We ran r2SCAN meta-GGA on TaTiVN3 (P3) and found that its calculated bandgap energy is 0.00 eV. We ran DFT-LDA on BrClI<sub>2</sub>Rb<sub>2</sub> (Cm) (1 + 1 superlattice) and found that its calculated bandgap energy is 1.71 eV. We ran DFT-LDA on S<sub>3</sub>Ti (Cmcm) (remark: doubtful: the gap is so narrow that the bands may be crossed or inverted) and found that its calculated bandgap energy is 0.05 eV. Measurements on S3Ti (P21/m) find a band gap of 0.9 eV (77 K, photocurrent spectroscopy). When InGaN2 (R-3m) is calculated with LAK, the calculated bandgap energy is 1.35 eV. In the lab, In0.5Ga0.5N (alloy, wurtzite, P63mc) shows a band gap of 1.75 eV (film, 295 K, optical absorption). When CuKMgSe<sub>2</sub> (P2/c) (at 4 GPa) is calculated with r2SCAN+SOC, the calculated bandgap energy is 2.17 eV. We ran DFT (PBEsol) on N<sub>5</sub>Nb<sub>2</sub>VZr<sub>2</sub> (P3m1) and found that its calculated bandgap energy is 0.00 eV. When Ru<sub>5</sub>Ta (Cmmm) is calculated with DFT-LDA, the calculated bandgap energy is 0.00 eV. When Hf2TiTe3H6 (Cm) is calculated with TM (remark: doubtful: so small a gap may close between the k-points), the calculated bandgap energy is 0.08 eV. We ran r2SCAN+D3(BJ) on Al<sub>3</sub>As<sub>2</sub>GaP<sub>2</sub> (Amm2) and found that its calculated bandgap energy is 1.56 eV. When Ga2AlSbTe3 (Cm) is calculated with SG4 (remark: doubtful: the gap is so narrow that the bands may be crossed or inverted), the calculated bandgap energy is 0.13 eV. We ran AM05 on HInO<sub>2</sub> (R3m) and found that its calculated bandgap energy is 2.23 eV. In the lab, HInO2 (Pmn21) shows an optical gap of 3.7 eV (at an unstated temperature, by diffuse reflectance, on a powder). We ran r2SCAN meta-GGA on GaInMo<sub>2</sub>O<sub>6</sub> (Pm) and found that its calculated bandgap energy is 0.00 eV. We ran DD-r2SCANH on GaO<sub>4</sub>V (Cmcm) (on the lattice of AlVO4) and found that its calculated bandgap energy is 5.76 eV. When Al<sub>2</sub>Ir<sub>3</sub>Sc (P4/mmm) is calculated with HISS, the calculated bandgap energy is 0.00 eV. When KScSeTe (R3m) is calculated with PBE0-1/3, the calculated bandgap energy is 2.92 eV. We ran DFT (PBEsol) on Mg2Cu3Si (R-3m) and found that its calculated bandgap energy is 0.00 eV. When C49 Si<sub>2</sub>Ti (Cmcm) (-2% biaxial strain in the (100) plane) is calculated with HISS, the calculated bandgap energy is 0.00 eV. When unstrained Si2Ti (C49, Cmcm) is measured, the band gap is 0 eV (metallic, no gap). When Cs<sub>2</sub>F<sub>6</sub>PRb (Fm-3m) is calculated with SCAN, the calculated bandgap energy is 4.25 eV. We ran HSE06 hybrid DFT on CNNb<sub>2</sub>Ta<sub>2</sub> (P3m1) (+2% biaxial strain in the (11-20) plane) and found that its calculated bandgap energy is 0.00 eV. We ran HSE06 hybrid DFT on SbTe<sub>3</sub> (P4/mmm) and found that its calculated bandgap energy is 0.00 eV. When La<sub>6</sub>SSb<sub>3</sub>Se<sub>2</sub> (C2/m) (+3% uniaxial strain along [010]) is calculated with HSE06 hybrid DFT, the calculated bandgap energy is 0.00 eV. When 2H delafossite CuInO<sub>2</sub> is calculated with HSE06 hybrid DFT, the calculated bandgap energy is 1.69 eV. We ran SCAN on Pd5Ag3 (Cmmm) (+1.6% uniaxial strain along [010], other dimensions held) and found that its calculated bandgap energy is 0.00 eV. When BGaNP (Pmc2<sub>1</sub>) is calculated with evGW0@r2SCAN, the calculated bandgap energy is 1.49 eV.